| crystal | space group | functional | result | lab value |
|---|---|---|---|---|
| A15 Mo$_3$Si | - | PBEsol | volume 14.4 Å³ per atom | volume 14.58 Å³/atom (diffraction) |
| Ag1 Cu3 Sn4 Zr2 | C222 | revTPSS | density of states within about 0.2 eV of the Fermi level 0.428 states/eV per atom | - |